Calculated properties

Formula, Space group, Case, Method, Remark, Result, experiment
Ti5V2C2N5, R3m, +1.5% biaxial strain in the (0001) plane, GGA-PBE, -, volume per atom 10 Å3/atom, -
Pt3TeSe5, Cm, +0.8% biaxial strain in the (010) plane, PBE+D3(BJ), -, volume per atom 21 Å3/atom, -
rhombohedral cesium trichlorogermanate, R3m, cell parameters taken from CsGeBr₃, GGA-PBEsol, -, VRH shear modulus G 4.94 GPa; isotropic Young's modulus in the Voigt–Reuss–Hill (VRH) scheme 11.08 GPa; elastic stiffness constant C11 10.74 GPa; elastic stiffness constant C12 0.93 GPa; elastic stiffness constant C13 2.73 GPa, -
Pd, Fm-3m, -, GGA-PBE, -, volume per atom 15 Å3/atom, volume = 14.71 Å³/atom (diffraction)
BiPSTe2, R3m, -, LDA, -, elastic stiffness constant C44 25.53 GPa; Poisson's ratio ν_H in the Hill approximation 0.247; longitudinal wave speed c_L in a polycrystal 3.364 km s⁻¹; polycrystalline transverse sound velocity 1.950 km s⁻¹; Debye temperature (elastic) 217.6 K, -
CaMgOS, Pm, Pm order with 67% unlike pairs, HSE06@PBE, "doubtful: the cells may differ in a second way, such as a distortion that only some of them made, so their differences needn't come from the stated change", calculated VBM–CBM gap 3.7 eV, -
Ge4STe3, Pm, "+2% uniaxial strain along [001], other dimensions held", rev-vdW-DF2, -, E_strain 2.691 meV per atom; uniaxial stress σ (positive in tension) 1.617 GPa, -
Ni1 Pd1, P6₃/mmc, -, EAM (force field), -, VRH shear modulus G 43.07 GPa; isotropic Young's modulus in the Voigt–Reuss–Hill (VRH) scheme 117.6 GPa; elastic stiffness constant C11 224.6 GPa; elastic stiffness constant C12 136.7 GPa; elastic stiffness constant C13 97.78 GPa; elastic stiffness constant C33 206.2 GPa, -
Al4 As5 Ga2 P1, Cm, -, PW91, -, volume per atom 23 Å3/atom, -
Mn1 O4 Pd3, Pm-3n, -, r²SCAN, -, maximum site-projected spin moment 4.580 μ_B, -
Al2 La1 Lu1 O6, P4/mmm, -, r²SCAN, -, volume per atom 10 Å3/atom, -
Ni7Al2Si2, P-6m2, -, MACE-MPA-0 (machine-learned potential), -, min. optical phonon freq. at Γ (imag. as negative) 55.94 1/cm, -